Formula & Symmetry & Case & Functional & Remark & Result & measured \\
\hline
Cd₂MgZnS₂Se₂ & Fmm2, orthorhombic & uniaxial strain ε = -2.4% along [010] & PET-MAD-S 1.6 (machine-learned potential) & - & volume 25 Å³ per atom & - \\
GaAlSeS & P3m1, trigonal & biaxially strained by +2.4% in the (0001) plane & HSE06@PBE & - & calculated smallest direct gap 1.921 eV & - \\
TiNbO₄ & Pca2₁, orthorhombic & biaxially strained by -3.6% in the (100) plane & MACE-MPA-0 (machine-learned potential) & - & volume 12 Å³ per atom & - \\
zinc(II) oxide (ZnO) & F4̄3m, cubic & biaxially strained by +3% in the (111) plane & BLYP & without LO-TO splitting & highest zone-center phonon frequency 336 cm⁻¹ & unstrained ZnO (P63mc): highest zone-centre phonon = 551.7 cm⁻¹ (single crystal, 10 K, inelastic neutron scattering) \\